SnLaTe3 (P4/nmm, no. 129) by r2SCAN+rVV10 → density 6.65 g/cm³, cohesive energy 4.11 eV/atom, states at Fermi level 0.176 per eV per atom
Ga2Th (I4_1/amd, no. 141) by r2SCAN+rVV10 → calculated band gap 0.0 eV [experimental value: band gap 0 eV (Cc type, tetragonal, a metal, no gap)]
HgPt4Mg3 (P4/mmm, no. 123) by r2SCAN → density 13.67 g/cm³, energy above competing phases 45 meV/atom, cohesive energy 4.23 eV/atom, states at Fermi level 0.23 per eV per atom
ZnMg3O4 (Cmmm, no. 65) by HSE06 → calculated band gap 5.3 eV
Ni2B2O (I4/mmm) by PBE → magnetic moment 0.0 μB/atom
SnPt6Zr(111) (Fm-3m, no. 225) by PET-MAD, on a structure that it relaxed and DFT didn't → adsorption energy of O by a learned potential, which relaxed the structure -0.14 eV, adsorption energy of CO by a learned potential, which relaxed the structure -1.61 eV, adsorption energy of O less that of CO by a learned potential, which relaxed the structure 1.48 eV
TlScSe2 (R-3m) by r2SCAN+rVV10 → density 6.59 g/cm³, energy above competing phases -63 meV/atom, cohesive energy 4.45 eV/atom
C11H6O10 (P21/c) by r2SCAN → formation energy -0.8 eV/atom
Br/Ge1Si4/H stack (strain −2.6%, 1.2E13 electrons/cm²) by our DFT code (LDA, charged gate) → Stark shift of the gap 146 meV, capacitance-equivalent thickness 1.49 nm
CuNaSe (P6_3/mmc, no. 194) by r2SCAN → volume 20 Å³/atom [experimental value: CuNaSe (P4/nmm): volume 19.11 Å³/atom (diffraction)]
ZnCsSb (P6_3/mmc, no. 194) by r2SCAN+rVV10 → volume 36 Å³/atom
dihafnium sulfide (P6_3/mmc, no. 194) by r2SCAN+rVV10 → formation energy -1.2 eV/atom
NV⁻ in 3C-SiC with back Sn by our DFT code (PBE, 216 sites) → zero-field splitting D 961.6 MHz, rhombic splitting E 52.4 MHz, contact coupling a of ¹³C at C1 75.3 MHz
PtGdGe (Pnma, no. 62) by r2SCAN → density 11.89 g/cm³, cohesive energy 5.70 eV/atom, states at Fermi level 0.44 per eV per atom
lithium hexafluoroplatinate(IV) (P312, no. 149) by r2SCAN → volume 11 Å³/atom [experimental value: Li2PtF6 (P21/c): volume 11.02 Å³/atom (diffraction)]
H3CO-Si-S-Si(O)-OH dimer structure at a strain of +0.5% by Quantum ESPRESSO (PBE, equivalent core) → O 1s shift -0.22 eV, Si 2p shift of the left atom 1.31 eV, Si 2p shift of the right atom 1.97 eV
AgEuP (P6_3/mmc, no. 194) by r2SCAN → density 7.28 g/cm³, energy above competing phases -6 meV/atom, cohesive energy 3.71 eV/atom, states at Fermi level 0.13 per eV per atom
SrLiSF (P4/nmm, no. 129) by HSE06 → calculated band gap 4.7 eV
α-lead(IV) oxide by r2SCAN+rVV10 → density 9.79 g/cm³, energy above competing phases -57 meV/atom, cohesive energy 3.96 eV/atom [experimental value: density 9.867 g/cm³ (scrutinyite, X-ray density); PbO2 (P42/mnm): cohesive energy 3.34 eV per atom (heats of formation)]
ZrMgTeO6 (P312, no. 149) by r2SCAN → calculated least direct gap 3.09 eV
Ru4LaCsGe4 (P4/mmm, no. 123) by PBE → volume 23 Å³/atom
system of composition Ga2In2As3Sb by PBEsol → energy above the binaries 48.9 meV per atom
sodium hexafluoroniobate (R-3, no. 148) by r2SCAN → formation energy -3.4 eV/atom
TlGaF4 (Cmcm) by r2SCAN → electronic permittivity by r2SCAN 2.88